First-principles data

NdAlO3 in R-3c by PBE0 -> E_form -3.43 eV atom⁻¹ [expt.: formation enthalpy = -1794.1 kJ/mol (perovskite, 298 K)]
Fe₂Ge₃ in P4̄c2 by r²SCAN -> cell parameter a 5.570 Å [expt.: a = 5.599, c = 8.953 Å (single crystal, 298 K, single-crystal X-ray diffraction)]
RbBi2 in Fd-3m by optB86b-vdW -> cell volume per atom 36.3 Å^3/atom
ICl in P2₁/c by B3LYP (remark: it relaxed far from the starting structure) -> cell parameter a 18.602 Å, cell parameter along the b axis 8.531 Å, lattice parameter c 12.088 Å, β 100.26 degrees
half-Heusler ZrCoSb by OFR2 -> cell volume per atom 18.4 Å^3/atom
rock-salt NbC in Fm-3m by optB88-vdW -> C33 659 GPa, C44 168 GPa, C66 168 GPa [expt.: C44 = 150 GPa (rock salt, single crystal)]
orthoferrite SmFeO₃ by BEEF-vdW (remark: 4f levels left out) -> calculated band gap 0.84 eV [expt.: optical gap = 2.06 eV]
cubic perovskite TlMnCl₃ by HSEsol -> cell parameter a 4.963 Å [expt.: a = 5.025 Å (X-ray powder photographs)]
α-NbO₂ in I4₁/a, using the r²SCAN-relaxed structure by GGA-PBEsol (remark: on the structure from r²SCAN) -> high-frequency dielectric constant 13.6 [expt.: electronic permittivity = 7.2 (low-temperature phase (distorted rutile), in the basal plane, 298 K, IR reflectance oscillator fit)]
211 MAX phase V₂AlC by PBE+D3 -> B_0 189 GPa [expt.: bulk modulus = 201 GPa (MAX phase)]
rocksalt YbS in Fm3̄m by r2SCAN+rVV10 (remark: without LO-TO splitting) -> highest Γ-point phonon frequency 236 cm^-1 [expt.: zone-centre TO phonon = 203 cm⁻¹ (77 K, IR)]
Ba₅(BO₃)₃F in Pnma by optB86b-vdW -> cell parameter a 7.578 Å, cell parameter along the b axis 14.747 Å, lattice parameter c 10.295 Å [expt.: a = 7.608, b = 14.83, c = 10.287 Å (orthorhombic, Sr5(BO3)3F type, Pnma setting, X-ray diffraction, on the paper's own axes)]
chalcopyrite AgAlS₂ in I4̄2d by HSE06+D3 -> E_form -0.88 eV atom⁻¹
Au in Fm-3m by GGA-PBEsol -> P-wave velocity 3.29 km s⁻¹, transverse elastic wave velocity 1.12 km s⁻¹, θ_Debye 146 K [expt.: longitudinal speed of sound = 3240 m/s (293 K, hard-drawn), transverse speed of sound = 1.2 km/s (polycrystal, 295 K), Debye temperature = 170 K (fcc)]
Sm₂Ti₂O₅S₂ in I4/mmm by revPBE -> cell parameter a 3.856 Å, lattice parameter c 23.432 Å [expt.: a = 3.819, c = 22.964 Å (diffraction)]
C15 ZrMo₂ in Fd3̄m by OFR2 -> cell volume per atom 18.0 Å^3/atom [expt.: volume = 18.20 Å³/atom (diffraction)]
SrMgSnSe₄ in Fdd2, lattice parameters and atomic positions from r2SCAN+rVV10 by G0W0@r2SCAN, plus r2SCAN's shift by spin-orbit coupling -> calculated smallest direct gap 3.34 eV
SrGa₂S₄ in Fddd by BLYP -> cell volume per atom 25.8 Å^3/atom
rocksalt LiI by r2SCANh -> calculated smallest direct gap 5.67 eV [expt.: band gap = 6.1 eV (rock salt, mostly low-temperature values)]
orthopyroxene-type MnGeO₃ by vdW-DF2 -> calculated band gap 0.15 eV
LaTi2Al20 in Fd-3m by GGA-PBEsol -> net spin moment 0.00 μ_B/atom
cubic perovskite LiBaF₃ by RPBE -> E_form -3.36 eV atom⁻¹
AgInTe2 in I-42d by HSEsol -> cell parameter a 6.438 Å, lattice parameter c 12.670 Å [expt.: a = 6.42, c = 12.59 Å (chalcopyrite, 298 K)]
CdMoTeO₆ in P4̄2₁m, lattice parameters and atomic positions from r2SCAN+rVV10 by QSGW with the vertex -> calculated smallest direct gap 5.51 eV [expt.: band gap = 3.59 eV (tetragonal)]